{"formula": "IrPd2NiGe4", "sg": "#6", "xc": "DFT-PBE", "electronic density of states near the Fermi level (within about 0.2 eV) [states/eV per atom]": 0.315}
{"formula": "CsCl-type LiHg", "xc": "PBE+D3", "electronic density of states near the Fermi level (within about 0.2 eV) [states/eV per atom]": 0.296, "mean Fermi velocity ⟨v_F⟩ [10⁵ m/s]": 12.10, "modulus of rigidity (Hill average) [GPa]": 17.20, "VRH Young's modulus [GPa]": 43.83, "elastic constant C11 [GPa]": 44.03, "elastic constant C12 [GPa]": 26.57}
{"formula": "NbReS4", "sg": "#187", "xc": "DFT (r2SCAN)", "electronic density of states near the Fermi level (within about 0.2 eV) [states/eV per atom]": 0.710}
{"formula": "Pb3WS6", "sg": "Fm-3m", "xc": "DFT (LDA)", "remark": "doubtful", "electronic density of states near the Fermi level (within about 0.2 eV) [states/eV per atom]": 0.319}
{"formula": "PtPdSi2", "sg": "#31", "case": "-1% isotropic strain within the (010) plane", "xc": "DFT (r2SCAN)", "electronic density of states near the Fermi level (within about 0.2 eV) [states/eV per atom]": 0.252, "energy relative to the unstrained structure [meV/atom]": 2.613, "average of the two in-plane principal stresses (tension taken as positive) [GPa]": -2.810}
{"formula": "copper aluminum dioxide", "sg": "#123", "xc": "DFT (LDA)", "electronic density of states near the Fermi level (within about 0.2 eV) [states/eV per atom]": 0.248, "mean Fermi velocity ⟨v_F⟩ [10⁵ m/s]": 1.806}
{"formula": "Hf2Ti3CN4", "sg": "R3m", "xc": "revTPSS", "electronic density of states near the Fermi level (within about 0.2 eV) [states/eV per atom]": 0.347}
{"formula": "NbTaMo2", "sg": "Fm-3m", "xc": "DFT-PBEsol", "electronic density of states near the Fermi level (within about 0.2 eV) [states/eV per atom]": 0.583, "mean Fermi velocity ⟨v_F⟩ [10⁵ m/s]": 8.126, "modulus of rigidity (Hill average) [GPa]": 91.51, "VRH Young's modulus [GPa]": 243.8, "elastic constant C11 [GPa]": 409.9, "elastic constant C12 [GPa]": 157.9}
{"formula": "Hf2W2N5", "sg": "#12", "case": "+4.5% isotropic strain within the (001) plane", "xc": "WC", "electronic density of states near the Fermi level (within about 0.2 eV) [states/eV per atom]": 0.259}
{"formula": "Sn6O", "sg": "#162", "case": "at a pressure of 2 GPa", "xc": "DFT-PBEsol", "electronic density of states near the Fermi level (within about 0.2 eV) [states/eV per atom]": 0.543}
{"formula": "Al4TeSeS2", "sg": "#42", "xc": "DFT-PBE", "electronic density of states near the Fermi level (within about 0.2 eV) [states/eV per atom]": 0.095}
{"formula": "Sr2GaMnO5F", "sg": "#47", "case": "+1.5% [100]/[001] shear strain", "xc": "DFT-PBEsol", "remark": "not the ground state; doubtful", "electronic density of states near the Fermi level (within about 0.2 eV) [states/eV per atom]": 0.091, "spin polarization near E_F [%]": 86.95}
{"formula": "CrNbO4", "sg": "I-4m2", "xc": "TPSS", "remark": "doubtful", "electronic density of states near the Fermi level (within about 0.2 eV) [states/eV per atom]": 0.068, "spin polarization near E_F [%]": 61.02}
{"formula": "monostrontium ruthenate", "sg": "#74", "case": "-0.75% isotropic strain within the (001) plane", "xc": "DFT-PBE", "electronic density of states near the Fermi level (within about 0.2 eV) [states/eV per atom]": 0.390, "spin polarization near E_F [%]": -50.29, "maximum site-projected spin moment [μB]": 1.061, "energy relative to the unstrained structure [meV/atom]": 1.163, "average of the two in-plane principal stresses (tension taken as positive) [GPa]": -2.045, "experiment": "unstrained SrRuO3 (Pnma): ordered moment = 1.4 μB (for Ru, neutron powder diffraction)"}
{"formula": "nickel", "sg": "#139", "xc": "DFT (LDA)", "remark": "doubtful", "electronic density of states near the Fermi level (within about 0.2 eV) [states/eV per atom]": 1.422, "spin polarization near E_F [%]": -62.60}
{"formula": "SbI2", "sg": "#139", "xc": "PBE+D3(BJ)", "electronic density of states near the Fermi level (within about 0.2 eV) [states/eV per atom]": 0.529, "mean Fermi velocity ⟨v_F⟩ [10⁵ m/s]": 5.514, "direction-averaged ω_p [eV]": 3.797, "bare in-plane plasma frequency ω_p,ab [eV]": 4.407, "unscreened plasma frequency along c [eV]": 2.103, "bulk resistivity × MFP, directional mean [10⁻¹⁶ Ω m²]": 20.24}
{"formula": "Pd3NiGeSi3", "sg": "#6", "xc": "revTPSS", "electronic density of states near the Fermi level (within about 0.2 eV) [states/eV per atom]": 0.288}
{"formula": "V2Te3", "sg": "#148", "case": "+1% isotropic strain within the (0001) plane", "xc": "DFT-PBE", "electronic density of states near the Fermi level (within about 0.2 eV) [states/eV per atom]": 0.996, "spin polarization near E_F [%]": 91.44, "maximum site-projected spin moment [μB]": 2.048, "energy relative to the unstrained structure [meV/atom]": 1.170, "average of the two in-plane principal stresses (tension taken as positive) [GPa]": 0.795}
{"formula": "Ta6CN2", "sg": "#149", "case": "+1.6% isotropic strain within the (10-10) plane", "xc": "DFT (r2SCAN)", "electronic density of states near the Fermi level (within about 0.2 eV) [states/eV per atom]": 0.291, "energy relative to the unstrained structure [meV/atom]": 11.73, "average of the two in-plane principal stresses (tension taken as positive) [GPa]": 8.387}
{"formula": "CaMn2SbBi", "sg": "P3m1", "case": "+1.6% uniaxial strain along [11-20], other dimensions held", "xc": "DFT-PBEsol", "remark": "doubtful", "electronic density of states near the Fermi level (within about 0.2 eV) [states/eV per atom]": 0.300}
{"formula": "TaSnSe4", "case": "two-dimensional structure, uniaxial strain of -1.5% parallel to the shortest primitive vector", "xc": "DFT-PBEsol", "electronic density of states near the Fermi level (within about 0.2 eV) [states/eV per atom]": 0.404, "energy relative to the unstrained structure [meV/atom]": 1.788, "σ_2D (uniaxial, tensile positive) [N/m]": -0.763}
{"formula": "PtPdGe2", "sg": "#31", "xc": "SCAN", "electronic density of states near the Fermi level (within about 0.2 eV) [states/eV per atom]": 0.257}
{"formula": "AgMnO2", "sg": "#166", "xc": "DFT-PBE", "electronic density of states near the Fermi level (within about 0.2 eV) [states/eV per atom]": 0.505, "mean Fermi velocity ⟨v_F⟩ [10⁵ m/s]": 2.801, "spin polarization near E_F [%]": -48.79, "maximum site-projected spin moment [μB]": 2.471}
{"formula": "EuB6", "sg": "Pm-3m", "xc": "DFT (r2SCAN)", "remark": "doubtful", "electronic density of states near the Fermi level (within about 0.2 eV) [states/eV per atom]": 0.280, "spin polarization near E_F [%]": 84.07}